DFT results

| Compound | Space group | System | Theory | Remark | Result | observed |
|---|---|---|---|---|---|---|
| chromium silver telluride (CrAg3Te4) | #215 | lattice fixed to that of CrAg3Se4 | HSE06 hybrid DFT | - | net magnetization 0.18 μ_B/atom | - |
| Ti2NbSb | P4/mmm | - | r2SCAN meta-GGA | - | V/N 18.1 Å3/atom | - |
| intermetallic LaIrPd | #74 | (001) plane strained biaxially by +4.5% | r2SCAN meta-GGA | - | mean density of states in a window of roughly ±0.2 eV centred on EF 0.557 states/eV per atom; strain energy 27.80 meV per atom; direction-averaged in-plane stress σip (positive for tension) 4.676 GPa | - |
| intermetallic Ba2AgAuIn | #47 | - | GGA-PBEsol | - | heat of formation -0.48 eV per atom | - |
| pyrochlore indium disilicate | - | under 5 GPa pressure | HSE06 hybrid DFT | - | unit cell dimension a 9.360 Å; mass per unit volume 6.445 g/cm3; average nearest-neighbor distance 1.850 Å; shortest center-to-vertex distance in the Si coordination polyhedron 1.784 Å; longest Si–neighbour distance in the first coordination sphere 1.784 Å; volume change -1.859 % | In2Si2O7 (C2/m) at ambient pressure: density = 5112 kg/m³, or 5.112 g/cm³; In2Si2O7 (Fd-3m) at ambient pressure: a = 9.413 Å (powder, X-ray diffraction) |
| yttrium lithium oxide (YLiO2) | #194 | - | DFT-LDA | - | hole eff. mass (directional harmonic avg.) 1.302 m_e; elastic constant C11 193.1 GPa; elastic constant C12 65.76 GPa; elastic constant C13 50.36 GPa; elastic constant C33 231.9 GPa | - |
| YScAlIn3Te6 | #5 | C2-type order, 53% pairs of dissimilar atoms | GGA-PBEsol | - | mean density of states in a window of roughly ±0.4 eV centred on EF 0.384 states/eV per atom; energy difference ΔE with respect to the C2 arrangement having 40% dissimilar-atom pairs 39.93 meV per atom | - |
| gadolinium copper oxide (GdCuO2) | #194 | - | r2SCANh | - | calculated band gap Eg 3.64 eV | - |
| InAl7As7P | Cm | - | r2SCAN meta-GGA | doubtful | electron band mass 0.33 m_e | - |
| ZrScC4 | P6/mmm | - | BEEF-vdW | - | mean density of states in a window of roughly ±0.2 eV centred on EF 0.274 states/eV per atom | - |
| C24H18N6 | #2 | - | PET-OMAD-S+D3(BJ) (machine-learned potential) | - | V/N 9.7 Å3/atom | volume = 10.20 Å³/atom (298 K, diffraction) |
| zirconium telluride (Zr3Te2) | #139 | (001) plane strained biaxially by +3% | rev-vdW-DF2 | - | mean density of states in a window of roughly ±0.2 eV centred on EF 0.615 states/eV per atom; strain energy 24.88 meV per atom; direction-averaged in-plane stress σip (positive for tension) 5.220 GPa | - |
| CaRhO6Br | #149 | - | r2SCAN meta-GGA | - | V/N 12.4 Å3/atom | - |
| hexachlorobenzene (C6Cl6) | - | - | r2SCAN+D3(BJ) | - | hole eff. mass (directional harmonic avg.) 1.555 m_e | - |
| plutonium monosilicide (PuSi) | #62 | - | HISS | - | mean density of states in a window of roughly ±0.2 eV centred on EF 0.354 states/eV per atom; spin polarisation in the vicinity of the Fermi level -16.87 %; largest atomic spin magnetic moment 5.026 Bohr magnetons | - |
| yttrium cobalt copper oxide (Y2CoCuO6) | #148 | - | GGA-PBEsol | - | net magnetization 0.20 μ_B/atom | - |
| magnesium lutetium tantalum oxide (Mg2LuTaO6) | #146 | - | r2SCAN meta-GGA | - | bulk modulus K 162 GPa | - |
| C19H14F6N2 | #2 | - | HSE06+D3 | - | calculated minimum direct energy gap 2.721 eV | - |
| lead zinc telluride (PbZnTe2) | #160 | (0001) plane strained biaxially by +2% | r2SCAN+D3(BJ) | - | V/N 35.2 Å3/atom | - |
| lead magnesium sulfide (Pb3MgS4) | #123 | - | GGA-PBEsol | - | V/N 24.0 Å3/atom | - |
| intermetallic Zr5Mo2 | #139 | - | optB88-vdW | - | mean density of states in a window of roughly ±0.2 eV centred on EF 1.188 states/eV per atom | - |
| cobalt lithium cadmium silicide (Co6Li2CdSi3) | #65 | lattice fixed to that of Co6Zn2CdSi3 | GGA-PBEsol | - | net magnetization 0.00 μ_B/atom | - |
| cadmium telluride (CdTe) | #181 | - | HSE06 hybrid DFT | - | calculated band gap Eg 0.87 eV | CdTe (F-43m): band gap = 1.56 eV (0 K) |
| Ti3NbSe3Te5 | #156 | - | rev-vdW-DF2 | - | mean density of states in a window of roughly ±0.4 eV centred on EF 0.669 states/eV per atom | - |